Within r²SCAN, a (110)-oriented surface of monoclinic GeMoSi [C2/m, no. 12] (6.0 Å thick) (remark: doubtful: it includes the strain energy of another functional's geometry) is found to have a surface energy of 2.01 J/m^2.
Within GGA-PBEsol, orthorhombic BaHfO6SrTi [Pmmm, no. 47] is found to have a D_calc of 6.919 g/cc, a ⟨dNN⟩ of 2.156 Å, an a-axis length of 4.052 Å, a length of lattice vector b of 5.692 Å, a lattice constant c of 5.695 Å and an average nearest-neighbor distance around Ti (CN = 6) of 1.982 Å.
Within GGA-PBEsol, tetragonal BaO6PbZr2 [P4/mmm, no. 123] is found to have a calculated bandgap energy of 3.36 eV.
Within RPBE, a (010)-oriented surface of orthorhombic NbO4Ti [Cmmm, no. 65] (6.8 Å thick) is found to have a N(E) within ~0.2 eV of EF of 0.678 states/eV per atom.
The (001) surface of alpha-cristobalite SiO2 [P41212] (7.0 Å film) was studied in GGA-PBEsol, where its calculated lowest direct bandgap equals 3.631 eV. Experiment gives bulk SiO2 (P42/mnm) an optical gap of 8.75 eV (single crystal, 290 K, optical absorption threshold).
A (11-20)-oriented surface of trigonal As2BIn [P3m1, no. 156] (7.5 Å thick) was studied in GGA-PBE (remark: doubtful: it includes the strain energy of another functional's geometry), where its surface energy equals -0.06 J/m^2.
Within PET-OMat-S (machine-learned potential), the S_Br defect in a sheet of AsBrMo (site fraction 1/12) is found to have a substitution energy E_sub of -1.06 eV.
Within GGA-PBEsol, the Vac_Mg⁰ defect (site 1 of 3) in tetragonal CdMg6O8Zn [P4/mmm, no. 123] (32-site supercell) is found to have a calculated largest eigenvalue gap in the neighborhood of the Fermi level of 1.862 eV and a calculated gap between the highest occupied and lowest unoccupied levels of 0.000 eV.
Within PET-MAD-S 1.6 (machine-learned potential), the (010) surface of InGaAl2P4 [Cm] (7.9 Å film) is found to have a surface energy of 0.86 J/m^2.
A (100) film of NbV (about 8 Å thick, with Ta for the outermost V) was studied in GGA-PBE (remark: doubtful), where its calculated bandgap energy equals 0.00 eV.
A (110)-oriented surface of body-centered cubic Mo (13.4 Å thick) was studied in PW91, where its electron work function equals 4.19 eV. In experiments on it, the work function is 4.95 eV ((110) face).
Within GGA-PBEsol, the (11-20) surface of GeS [R3m] (22.6 Å film) is found to have a ⟨dNN⟩ of 2.472 Å, a film thickness measured between the outermost atomic centers of 20.66 Å and a shortest nearest-neighbor distance of 2.370 Å.
Within r²SCAN, the Ge_Si defect (next to 2 Si and 4 Ti) in orthorhombic ordered Zr0.25Ti0.75Si2 [Amm2, no. 38] (6.25% Ge-doped) is found to have a N(E) within ~0.4 eV of EF of 0.269 states/eV per atom.
A two-dimensional crystal of monoclinic GaIn2Se3 [Cm, no. 8] (2 layers thick) was studied in PBE+D3(BJ), where its ⟨dNN⟩ equals 2.580 Å, its height difference Δz between the highest and lowest atoms equals 13.61 Å and its average interlayer spacing equals 8.230 Å.
A (110)-oriented surface of cubic AlSb [F-43m, no. 216] (17.6 Å thick) was studied in GGA-PBE, where its calculated lowest direct bandgap equals 1.283 eV. Experimentally, bulk AlSb (zincblende, F-43m) has a smallest direct gap of 2.3 eV (295 K, critical point E0, electroreflectance).
Within PBE+D3(BJ), the In_W defect (next to 6 S) in trigonal ordered WS1.5Te0.5 [P-3m1, no. 164] (25% In-doped) is found to have an a-axis length of 3.315 Å, a lattice constant c of 25.18 Å, an average bond length at the dopant site (6 nearest neighbors) of 2.584 Å and an atomic volume change ΔΩ/Ω0 of 5.190 %.